Simulation summary

crystal  symmetry  functional  volume [Å³/atom]  experiment
MgNiBr6  Pnn2  r²SCAN+rVV10  25.8  -
copper silver selenide  Cmcm, no. 63  r2SCAN meta-GGA  20.9  AgCuSe (Pmmn): volume 17.57 Å³/atom (diffraction)